DFT results

## CuAu-ordered Ga2PAs (P-4m2), +1% biaxial strain in the (001) plane
HSE06@PBE results
theoretical electronic band gap: 1.43 eV
lab value: unstrained Ga2PAs (alloy, F-43m): band gap 2.0 eV (300 K)

## CrN (#139), uniaxial strain ε = -2.4% along [110]
DFT (PBE) results
total magnetic moment per atom: 0.00 μB per atom

## SnS (#62), -1.5% equibiaxial strain in (100)
DFT (PBEsol) results
cell volume per atom: 22.9 Å3/atom
lab value: unstrained SnS (Pnma): volume 24.19 Å³/atom (diffraction)

## HgZnSTe (#160)
Stillinger-Weber (force field) results
c44: 20.50 GPa